Simulation summary

| Crystal | Space group | Case | Method | Remark | Result | experiment |
|---|---|---|---|---|---|---|
| Ge2Sb2Te5 | P1 | P1 order with 56% unlike pairs | PBEsol0 | doubtful: it includes the strain energy of another functional's geometry | energy relative to the Cm order -2.219 meV/atom | - |
| Ge5Si7 | P3m1, no. 156 | under biaxial strain of -1.5% in the (10-10) plane, other dimensions fixed | HSE06 hybrid DFT | - | calculated smallest direct gap 0.913 eV | - |
| TiSnS4 | P2/m, no. 10 | - | DFT-LDA | - | density of states within about 0.2 eV of the Fermi level 0.191 states/eV per atom | - |
| ZrTiC2 | Pmmn | - | rSCAN | - | calculated band gap 0.00 eV | - |
| ZrTiN2 | P4/mmm, no. 123 | - | r2SCAN meta-GGA | - | lowest optical phonon at the zone centre (negative if imaginary) 225.0 cm⁻¹ | - |
| rock-salt RbF | Fm-3m, no. 225 | under biaxial strain of -3% in the (110) plane, other dimensions fixed | HSE06@PBE | - | calculated smallest direct gap 7.890 eV | unstrained RbF (Fm-3m): optical gap 9.5 eV (lowest absorption peak) |
| Al4Te2SeS | P3m1, no. 156 | - | PBE+D3(BJ) | - | lowest optical phonon at the zone centre (negative if imaginary) 21.44 cm⁻¹ | - |
| fluorite-type SnO2 | Fm-3m, no. 225 | in the ZrO2 lattice | vdW-DF-cx | without LO-TO splitting | top optical phonon 545 cm⁻¹ | unstrained SnO2 (rutile, P42/mnm): highest zone-centre phonon 776 cm⁻¹ (single crystal, B2g, Raman) |
| InBSb2 | P3m1, no. 156 | - | DFT (PBEsol) | - | volume 25.3 Å³ per atom | - |
| V6PtSi | Pm-3, no. 200 | under biaxial strain of -2.25% in the (001) plane, other dimensions fixed | DFT (PBE) | doubtful | energy relative to the unstrained cell 22.57 meV/atom | - |
| Ti2Cd | I4/mmm, no. 139 | pressurized to 1.5 GPa | DFT (PBE) | - | volume 18.2 Å³ per atom | Ti2Cd (I4/mmm) at ambient pressure: volume 18.36 Å³/atom (diffraction) |
| TiFeI6 | R3, no. 146 | - | DFT-LDA | - | largest spin moment on one atom 3.356 μB | - |
| MgCd3Zn4O8 | Pm | +1.5% uniaxial strain along [001] | MACE-MPA-0 (machine-learned potential) | - | volume 14.1 Å³ per atom | - |
| α-quartz SiO2 | - | ε_[0001] = +1%, uniaxial | PBE0@PBE | - | calculated smallest direct gap 8.717 eV | unstrained SiO2 (P42/mnm): optical gap 8.75 eV (single crystal, 290 K, optical absorption threshold) |
| NaLiTi2O4 | C2/m, no. 12 | (001) in-plane biaxial strain of +1% | MACE-MPA-0 (machine-learned potential) | - | energy relative to the unstrained cell 1.652 meV/atom; mean in-plane stress, positive in tension 2.545 GPa | - |
| Hf2Ti2C3N | R-3m, no. 166 | - | RPBE | - | energy of formation -1.16 eV per atom | - |
| WMoCuAl5 | P4/mmm, no. 123 | - | DFT-LDA | - | energy of formation -0.22 eV per atom | - |
| MgCd2Se3 | P3m1, no. 156 | - | DFT (PBEsol) | - | calculated smallest direct gap 0.831 eV | - |
| Sc5SbSe9 | - | atomically thin sheet | LAK | doubtful | ionization potential 5.93 eV | - |
| In2Ga2N3As | P3m1, no. 156 | pressurized to 4 GPa | r2SCAN+D3(BJ) | - | change in volume -4.971 % | - |
| SnZrSe2Te2 | - | atomically thin sheet, -1.2% in-plane biaxial strain | DFT (PBEsol) | - | work function 5.52 eV | - |
| Ga3PAsSb | Cm | - | DFT (PBE) | - | volume 24.8 Å³ per atom | - |
| L12 LuAl3 | Pm-3m, no. 221 | - | MACE-MPA-0 (machine-learned potential) | - | volume 18.5 Å³ per atom | - |
| CoPdSbAs | Pmm2 | - | r2SCAN meta-GGA | - | density of states within about 0.2 eV of the Fermi level 0.547 states/eV per atom | - |